DFT results

hybrid DFT (HSE06) predicts that CuVO3 (R3c) has a calculated band-gap energy of 1.37 eV.
GW (G₀W₀@r²SCAN) predicts that AsTeI (P3m1) (start: r²SCAN) has a calculated band-gap energy of 1.44 eV.
DFT (r2SCAN) predicts that BaPbSn (P3m1) has a calculated band-gap energy of 0.15 eV.
DFT (r2SCAN) gives Ti2MoB4 (Pmm2) a calculated band-gap energy of 0.00 eV.
hybrid DFT (HSE06) gives BiHg2BeF7 (P-1) a calculated band-gap energy of 3.96 eV.
hybrid DFT (HSE06) predicts that S2I2 (Aea2) has a calculated band-gap energy of 2.15 eV.
DFT (r2SCAN) predicts that Ti4Pd3Si4 (Pm) has a calculated band-gap energy of 0.00 eV.
G0W0 with spin-orbit coupling gives MgCd2TeO6 (P21/c) a calculated band-gap energy of 3.85 eV.
r²SCAN+rVV10 gives Au3Tl3P2 (R-3m) a calculated band-gap energy of 0.00 eV.
hybrid DFT (HSE06) predicts that ZrTi2O6 (P-31m) has a calculated band-gap energy of 4.30 eV.
DD-r²SCANH with spin-orbit coupling gives Li2PbS2 (P-3m1) a calculated band-gap energy of 2.56 eV.
DFT (r2SCAN) gives Zr2Tc3Mn (R-3m) a calculated band-gap energy of 0.00 eV.
hybrid DFT (HSE06) gives Li2TlInO4 (I-4m2) a calculated band-gap energy of 1.54 eV.
hybrid DFT (HSE06) gives ZnMoN2 (P63/mmc) a calculated band-gap energy of 1.19 eV.
DFT (r2SCAN) gives Na3Al2As3 (Cmcm) a calculated band-gap energy of 0.37 eV.
hybrid DFT (HSE06) predicts that MnSbO4 (I41md) has a calculated band-gap energy of 0.93 eV.
hybrid DFT (HSE06) predicts that NaTlS (P4/nmm) has a calculated band-gap energy of 1.90 eV.
hybrid DFT (HSE06) gives CaSnN2 (P63/mmc) a calculated band-gap energy of 2.67 eV. In the lab, CaSnN2 (R-3m) shows a band gap of 2.3 eV (UV-vis diffuse reflectance).
DFT (r2SCAN) predicts that Mg9Sc2O9N2 (I4/mmm) has a calculated band-gap energy of 1.23 eV.
hybrid DFT (HSE06) gives Sr7ClF13 (P3) a calculated band-gap energy of 7.75 eV.
hybrid DFT (HSE06) gives LaCuOI2 (P4/nmm) a calculated band-gap energy of 3.26 eV.
DFT (r2SCAN) predicts that ScCu4Ga (Cmmm) has a calculated band-gap energy of 0.00 eV.
DFT (r2SCAN) gives RbB5C (Pmc21) a calculated band-gap energy of 1.34 eV.
hybrid DFT (HSE06) predicts that Na4BaAsP (R3m) has a calculated band-gap energy of 1.42 eV.